DFT results

At the r2SCAN level, MgAg2SiSe2S2 (Pc) shows a volume of 23.2 Å³/atom.

According to mBEEF, α-Ga2O3 has a volume of 9.8 Å³/atom. As measured, Ga2O3 (C2/m) has a volume of 10.44 Å³/atom (273 K, diffraction).

At the TM level, In2CF2 (P-3m1) shows a volume of 13.0 Å³/atom.

According to LDA, MgCd2STe2 (I-4m2) has a volume of 29.2 Å³/atom.

At the HSE06 level, SnSi4Ge2C3 (Cm) shows a volume of 15.0 Å³/atom.

According to WC, SrCaPt3Zn (R3m) (under 15 GPa) has a volume of 17.0 Å³/atom.

At the HISS+SOC level, Co2Sn3Pb (Fmm2) (under 8 GPa) shows a volume of 16.9 Å³/atom.

At the r2SCAN+rVV10 level, Ni3In2Se2 shandite ((11-20)-plane biaxial strain: -1.5%) shows a volume of 16.6 Å³/atom.

At the PET-OMat-S (machine-learned potential) level, Cs2Al2P2S (C2/m) (-2% biaxial strain in the (001) plane) shows a volume of 28.0 Å³/atom.

According to LDA, Cd4S2TeSe (I-4m2) has a volume of 21.4 Å³/atom.

According to BLYP, Sc2SnSe4 (C2/m) has a volume of 28.6 Å³/atom.

According to r2SCAN+D3(BJ), BSF (Amm2) has a volume of 17.3 Å³/atom.

According to r2SCAN, TiCu3 (Pm-3m) has a volume of 13.1 Å³/atom.

At the HSE06 level, InAl3Ga3P4Sb3 (Cm) ((001)-plane biaxial strain: +1.5%) shows a volume of 24.9 Å³/atom.

According to vdW-DF, SnFBr (C2/m) has a volume of 25.2 Å³/atom.

According to AM05, Ag3NO3Se (R3c) has a volume of 15.2 Å³/atom.

According to WC, ordered Sc0.5Al0.5N (C2/m) has a volume of 9.9 Å³/atom.

According to r2SCAN, ZnGa2SeSTe2 (P1) ((100)-plane biaxial strain: -3%) has a volume of 25.7 Å³/atom.

At the PBEsol level, Ag2CuAl9 (P-3m1) shows a volume of 15.9 Å³/atom.

According to MS-PBEl, Ru (+1% axial strain in the [1-100] direction) has a volume of 13.5 Å³/atom. As measured, unstrained Ru (P63/mmc) has a volume of 13.55 Å³/atom (diffraction).

At the TM level, MgZr3C (Pm-3m) shows a volume of 19.2 Å³/atom.

According to HSE06, Ni2CuAl (Fmmm) has a volume of 11.3 Å³/atom.

At the PBEsol level, GaAl3PAs3 (Amm2) shows a volume of 22.2 Å³/atom.

According to LDA, Si (Ia-3) ((111)-plane biaxial strain: +1%) has a volume of 18.0 Å³/atom. Experiment gives unstrained Si (Ia-3) a volume of 18.26 Å³/atom (diffraction).

At the r2SCAN+SOC level, TaRh (P21/m) shows a volume of 15.8 Å³/atom.

At the PBEsol level, AgCuCl6 (R-3) shows a volume of 21.8 Å³/atom.

According to MACE-MPA-0+D3(BJ) (machine-learned potential), AlIn3P2AsSb (P1) (-1% axial strain in the [010] direction) has a volume of 26.7 Å³/atom.

At the mBEEF level, CsBr (P63/mmc) shows a volume of 50.2 Å³/atom.

At the PBEsol level, MgGeP2 (I-42d) shows a volume of 21.9 Å³/atom.

At the optPBE-vdW level, HfZrSe2Te2 (Cm) shows a volume of 29.3 Å³/atom.

At the PET-MAD-S 1.6 (machine-learned potential) level, ZrTiMoPd (F-43m) shows a volume of 17.0 Å³/atom.

At the HSE06 level, ZnTlAlSe3Te (P1) shows a volume of 28.0 Å³/atom.